{"formula": "ordered NaCl0.8Br0.2(110) surface", "sg": "C2/m", "case": "film 7.6 angstroms in thickness", "xc": "LDA", "CBM depth below vacuum [eV]": 2.49}
{"formula": "AgZn2BO4(100) surface", "sg": "I-42m", "case": "film 4.7 angstroms in thickness", "xc": "PBEsol", "CBM depth below vacuum [eV]": 5.24}
{"formula": "RbSr2TaO5(010) surface", "sg": "Immm", "case": "film 6.2 angstroms in thickness", "xc": "r2SCAN+D3(BJ)-ATM", "CBM depth below vacuum [eV]": 2.15}
{"formula": "MgTeMoO6", "case": "ultrathin sheet", "xc": "HSEsol", "CBM depth below vacuum [eV]": 4.55}
{"formula": "Mg2PbS3", "case": "(11-20)-oriented film, approximately 8 Å thick, indexed in the unit cell of the ordered structure", "xc": "optB86b-vdW", "CBM depth below vacuum [eV]": 3.34}
{"formula": "CoPbO6At", "sg": "P312", "case": "(11-20) surface, 7.8 Å film", "xc": "SOGGA", "CBM depth below vacuum [eV]": 5.68}
{"formula": "CdZn2Se3", "sg": "P21/m", "case": "ultrathin sheet, 1 monolayer", "xc": "LDA", "CBM depth below vacuum [eV]": 4.26}
{"formula": "GaAlS2Se", "sg": "Cm", "case": "(010) surface, 5.6 Å film", "xc": "WC", "remark": "doubtful: the cells may differ in a second way, such as a distortion that only some of them made, so their differences needn't come from the stated change", "CBM depth below vacuum [eV]": 3.81}
{"formula": "HfZrSnSe6", "sg": "R3", "case": "ultrathin sheet, 2L", "xc": "PBEsol", "CBM depth below vacuum [eV]": 5.71}
{"formula": "Sr2SeBr2", "sg": "R-3m", "case": "ultrathin sheet, 1 monolayer", "xc": "r2SCAN+D3(BJ)", "CBM depth below vacuum [eV]": 3.07}
{"formula": "CaAuSb(11-20) surface", "sg": "P63mc", "case": "film 7.0 angstroms in thickness", "xc": "rVV10", "CBM depth below vacuum [eV]": 4.00}
{"formula": "ordered Cd0.75Zn0.25S0.75Te0.25(11-20) surface", "sg": "R3m", "case": "film 12.4 angstroms in thickness", "xc": "HSE06", "CBM depth below vacuum [eV]": 4.36}
{"formula": "RbK2Cl3(010) surface", "sg": "Immm", "case": "film 6.4 angstroms in thickness", "xc": "PBEsol", "CBM depth below vacuum [eV]": 1.22}
{"formula": "RuSbAs", "sg": "P21/c", "case": "(010) surface, 12.8 Å film", "xc": "HISS+SOC", "CBM depth below vacuum [eV]": 4.62}
{"formula": "Cd2HgTe3(100) surface", "sg": "Pmn21", "case": "film 9.2 angstroms in thickness", "xc": "sX-LDA", "CBM depth below vacuum [eV]": 4.16}
{"formula": "SiSTe", "sg": "P21/c", "case": "sheet, 2 layers", "xc": "HSE06+D3", "CBM depth below vacuum [eV]": 3.26}
{"formula": "BeHg2Te3(100) surface", "sg": "Cmc21", "case": "film 19.6 angstroms in thickness", "xc": "GAM", "CBM depth below vacuum [eV]": 3.90}
{"formula": "GeSe", "sg": "R-3m", "case": "ultrathin sheet, 2L", "xc": "r2SCAN+rVV10", "CBM depth below vacuum [eV]": 3.90, "measured": "GeSe (Pnma): electron affinity = 4.27 eV (ionisation energy less the band gap)"}
{"formula": "InSbSSe2", "case": "neutral Se vacancy (next to 3 Sb) in a sheet, 35-atom supercell", "xc": "LDA", "remark": "doubtful", "CBM depth below vacuum [eV]": 4.69}
{"formula": "NaAcPb2S4", "sg": "I4/mmm", "case": "(100) surface, 8.9 Å film", "xc": "BEEF-vdW", "CBM depth below vacuum [eV]": 3.37}
{"formula": "ordered Cd0.25Hg0.5Zn0.25S(11-20) surface", "sg": "P3m1", "case": "film 8.1 angstroms in thickness", "xc": "PBEsol", "CBM depth below vacuum [eV]": 4.51}
{"formula": "Ba2TlPCl2(11-20) surface", "sg": "P-6m2", "case": "film 6.7 angstroms in thickness", "xc": "LDA", "CBM depth below vacuum [eV]": 2.87}
{"formula": "CeTi2O6(11-20) surface", "sg": "P-31m", "case": "film 10.1 angstroms in thickness", "xc": "MGGAC", "CBM depth below vacuum [eV]": 5.51}
{"formula": "ordered MoSe1.5Te0.5", "sg": "P2/m", "case": "ultrathin sheet, 3L", "xc": "rev-vdW-DF2", "remark": "doubtful", "CBM depth below vacuum [eV]": 4.52}
{"formula": "Fr2ScInCl6", "sg": "Fm-3m", "case": "(110) surface, 11.6 Å film", "xc": "HSE06", "CBM depth below vacuum [eV]": 2.76}
{"formula": "HfGeN2O(010) surface", "sg": "Cc", "case": "film 6.2 angstroms in thickness", "xc": "HSE03", "remark": "doubtful: the cells may differ in a second way, such as a distortion that only some of them made, so their differences needn't come from the stated change", "CBM depth below vacuum [eV]": 3.25}
{"formula": "ordered Mg0.4Cd0.2Zn0.4Se(100) surface", "sg": "Imm2", "case": "film 8.2 angstroms in thickness", "xc": "PBEsol", "CBM depth below vacuum [eV]": 3.85}
{"formula": "Sc4SnC2Se(11-20) surface", "sg": "P-6m2", "case": "film 3.4 angstroms in thickness", "xc": "HSE06", "remark": "doubtful", "CBM depth below vacuum [eV]": 2.93}
{"formula": "CsAuTe", "case": "(001)-oriented film, ca. 14 Å thick", "xc": "PBEsol", "CBM depth below vacuum [eV]": 2.39}
{"formula": "Cu2ZnBr4", "sg": "I-42m", "case": "(101) surface, 14.9 Å film", "xc": "HSE06", "CBM depth below vacuum [eV]": 3.47}
{"formula": "TaSe2H", "sg": "R3m", "case": "ultrathin sheet, 3L", "xc": "HSE12s", "remark": "doubtful", "CBM depth below vacuum [eV]": 3.65}
{"formula": "ordered MoSe1.75S0.25", "sg": "R3m", "case": "ultrathin sheet, 1 monolayer", "xc": "LDA+SOC", "remark": "doubtful", "CBM depth below vacuum [eV]": 4.03}